AgCuSnBi [P3m1]
functional: PET-OMat-S (machine-learned potential)
bulk modulus: 55 GPa

body-centered cubic germanium [Im-3m], under an applied pressure of 0.5 GPa
functional: GFN1-xTB (tight binding)
bulk modulus: 108 GPa
observed: Ge (diamond cubic, Fd-3m) at ambient pressure: bulk modulus 77 GPa

ordered InSe0.5S0.5 [P-6m2]
functional: PBE+D3(BJ)
bulk modulus: 29 GPa

Hf4CN3 [Pm-3m]
functional: PET-OMat-S (machine-learned potential)
bulk modulus: 253 GPa

Ga2In2AsSb3 [Pm]
functional: MACE-MPA-0 (machine-learned potential)
bulk modulus: 45 GPa

rocksalt cerium monosulfide
functional: r²SCAN
bulk modulus: 90 GPa
observed: bulk modulus 82 GPa

ordered Mg0.6Zn0.4O [R-3m]
functional: MACE-MPA-0+D3(BJ) (machine-learned potential)
bulk modulus: 169 GPa

ordered Ga0.5Al0.5Sb0.75As0.25 [Fmm2]
functional: PET-OMat-S (machine-learned potential)
bulk modulus: 50 GPa

CeNO4 [Cmcm]
functional: MACE-MPA-0 (machine-learned potential)
bulk modulus: 48 GPa

disilicon dinitride oxide [Imm2]
functional: PBE
bulk modulus: 122 GPa

PbHgSTe [P4/mmm]
functional: PET-OMAD-S (machine-learned potential)
bulk modulus: 50 GPa

bcc scandium
functional: r²SCAN
bulk modulus: 57 GPa
observed: Sc (hcp, P63/mmc): bulk modulus 54.6 GPa

zincblende zinc sulphide [F-43m]
functional: Stillinger-Weber (force field)
bulk modulus: 79 GPa
observed: bulk modulus 77.1 GPa (cubic)

Hf2Pd [I4/mmm]
functional: PET-OMat-S (machine-learned potential)
bulk modulus: 130 GPa

cubic niobium mononitride
functional: LDA
bulk modulus: 344 GPa
observed: bulk modulus 319 GPa (on a polycrystal)

Co2PtSi6 [P-3m1]
functional: SevenNet-0 (machine-learned potential)
bulk modulus: 163 GPa